Compound, Space group, System, Functional, Remark, Result, measured
tetragonal Au2Lu, I4/mmm, -, revPBE+D3, -, volume 19 Å³/atom, -
rhombohedral sodium lutetium sulfide (NaLuS2), R-3m, -, r2SCANh, -, lattice constant a 3.886 Å; lattice constant c 19.825 Å, "a = 3.885, c = 19.87 Å (α-NaFeO2 type, X-ray diffraction)"
tetragonal lithium gadolinium fluoride (LiGdF4), I41/a, -, revPBE+D3, "of the electrons alone, at long wavelengths", refractive index 1.55; birefringence 0.0462, -
YNi2B2C, I4/mmm, -, r2SCAN0, -, lattice constant a 3.537 Å; lattice constant c 10.111 Å, "a = 3.527, c = 10.553 Å (100 K)"
Rh2Si, Pnma, -, r2SCAN+rVV10, -, lattice constant a 5.417 Å; lattice constant b 3.915 Å; lattice constant c 7.364 Å, "a = 5.41, b = 3.93, c = 7.38 Å (X-ray diffraction, on the paper's own axes)"
Bi2O2Se, I4/mmm, on the r2SCAN structure, HSE06 with spin-orbit coupling, -, theoretical band gap 0.8 eV, -
orthorhombic LuPrSe3, Cmcm, -, LDA, -, lattice constant a 3.954 Å; lattice constant b 12.774 Å; lattice constant c 9.771 Å, "a = 4.005, b = 12.996, c = 9.865 Å (193 K, diffraction, on the paper's own axes)"
orthorhombic titanium(III) oxychloride (TiOCl), Pmmn, -, HSEsol, -, theoretical least direct gap 2.14 eV, band gap 1.8 eV
rhombohedral titanium trifluoride, -, -, PBE0, -, theoretical least direct gap 3.32 eV, -
alpha-lanthanum, -, -, HSEsol, -, volume 37 Å³/atom, volume 37.42 Å³/atom (diffraction)
cubic nickel diselenide, -, -, HSE06, -, volume 19 Å³/atom, volume 17.65 Å³/atom (diffraction)
monoclinic B3Ba6BiS12, P21/c, -, HSE06, -, lattice constant a 13.009 Å; lattice constant b 21.185 Å; lattice constant c 8.511 Å; cell angle β 102.07 degrees, -
CsCl-type LuPd, -, -, revPBE+D3, -, magnetic moment 0.0 μB/atom, -
Heusler Co2TiAl, Fm-3m, -, r2SCANh, -, lattice constant a 5.848 Å, a = 5.847 Å (L2_1 (Heusler))
tetragonal zinc phosphide, -, geometry: r2SCAN, HLE17, -, theoretical least direct gap 1.01 eV, band gap 1.5 eV
Co3Sn2S2, R-3m, -, PBE+D3, -, spin moment of Co 0.35 μB, "ordered moment 0.3 μB (rhombohedral shandite, for Co, earlier transport measurements as cited)"